DFT results

When bulk RuAl2 (Fddd) is measured, the band gap is 0.3 eV (polycrystal, 95% dense, Arrhenius fit of resistivity above 500 K). With HSE12s, we obtain for the (001) C54 RuAl<sub>2</sub> surface (slab thickness = 8.8 Å) a calculated band gap E<sub>g</sub> of 0.00 eV.
With r2SCAN, we obtain for Pd9PtAl4 (space group P1) (middle pair) a d<sub>min</sub>(Pt–Pt) of 3.994 Å.